Computed values

α-CF4 [C2/c], at 1 GPa | DFT (LDA) | volume: 10 Å^3/atom [expt.: CF4 (C2/c) at ambient pressure: volume = 13.32 Å³/atom (diffraction)]
Sr2NiCu [P63/mmc] | DFT-r2SCAN | cell parameter a: 4.195 Å | cell length c: 15.73 Å | D_calc: 4.120 g/cm³ | mean NN distance: 2.774 Å
Ag2AlGaSe4 [I-4] | DFT-HSE06 | volume: 25 Å^3/atom
KScSiSe2S2 [P21], on the lattice of KYSiSe2S2 | DFT-PBEsol (remark: doubtful) | electron effective mass m*: 1.70 mₑ
Zr4TaGe3 [I4/mcm] | PET-OMat-S (machine-learned potential) | lowest q = 0 optical phonon frequency ν_opt (minus sign if imaginary): 80.83 1/cm
FeCoPt4 [P21/m] | DFT-PBEsol | ΔE_f: -0.1 eV atom⁻¹
Ge3As2Sb [C2/m], +3% biaxial strain in the (001) plane | DFT (LDA) | calculated energy band gap: 0.2 eV
TiRu5CoAl5 [I-4m2] | PET-OMat-S (machine-learned potential) | elastic stiffness c44: 105.5 GPa | Voigt-Reuss-Hill Poisson ratio ν_VRH: 0.283 | longitudinal sound velocity v_l (polycrystalline): 6.496 km/s | S-wave velocity of the polycrystalline material: 3.575 km/s | Debye temperature from elastic constants: 498.5 K
Pd3Si [Pm-3m] | SG4 | lowest q = 0 optical phonon frequency ν_opt (minus sign if imaginary): 54.97 1/cm
HfTe5 [Cmcm], -3% uniaxial strain along [100] | DFT (LDA) | calculated energy band gap: 0.0 eV [expt.: unstrained HfTe5 (Cmcm): band gap = 0.03 eV (single crystal, 185 K, ARPES)]
InAl3N2As2 [Cmm2] | DFT-HSE06 (remark: doubtful: it includes the strain energy of another functional's geometry) | ΔE_f: -0.5 eV atom⁻¹
Ta4Co3 [P6/mmm] | DFT-HSE06 | calculated energy band gap: 0.0 eV
BaCaCdP2 [Cmc21] | PBEsol+D3 | calculated minimum direct energy gap: 1.014 eV
C13H12N2O2 [P-1], +2.4% biaxial strain in the (001) plane | DFT (LDA) | calculated energy band gap: 2.2 eV
TaPd6Bi [P4/mmm] | rSCAN (remark: doubtful: it includes the strain energy of another functional's geometry) | ΔE_f: -0.3 eV atom⁻¹
NbV3Mo2Si2 [Pmm2], +1% uniaxial strain along [010] | HISS | average DOS within approximately ±0.2 eV of the Fermi level: 0.297 states/eV per atom | energy relative to the unstrained structure: 1.818 meV atom⁻¹ | uniaxial stress σ (positive in tension): 4.149 GPa
Pb2NbIrO6 [Fm-3m] | PBEsol+DMFT | maximum long-time d-shell magnetic moment in the paramagnetic phase: 0.000 μ_B | largest instantaneous d-shell magnetic moment: 1.419 μ_B
ilmenite-type zinc metatitanate, +3% biaxial strain in the (0001) plane | HSEsol | calculated energy band gap: 4.7 eV [expt.: unstrained ZnTiO3 (R-3): band gap = 3.1 eV]
In3GaAl4SbAs7 [Pm], +3.6% biaxial strain in the (100) plane, other dimensions held | r2SCAN0 | calculated energy band gap: 1.4 eV
AgCo3Al4 [P4/mmm] | SCAN (remark: doubtful: it includes the strain energy of another functional's geometry) | ΔE_f: -0.5 eV atom⁻¹
AgCN [R3m], +0.5% biaxial strain in the (11-20) plane | DFT (LDA) (remark: doubtful: it relaxed to a cell whose proportions differ from the given one's by over 8%) | electron effective mass m*: 0.49 mₑ
Pd7Sb [Fm-3m] | DFT-r2SCAN | volume: 16 Å^3/atom
CrGa [P213] | PBEsol+DMFT (remark: not the ground state) | maximum long-time d-shell magnetic moment in the paramagnetic phase: 1.590 μ_B | largest instantaneous d-shell magnetic moment: 2.597 μ_B | quasiparticle mass enhancement 1/Z: 2.993
Fe3Si2 [R-3m], -1.5% biaxial strain in the (0001) plane | DFT-r2SCAN | net magnetic moment μ: 1.2 μB/atom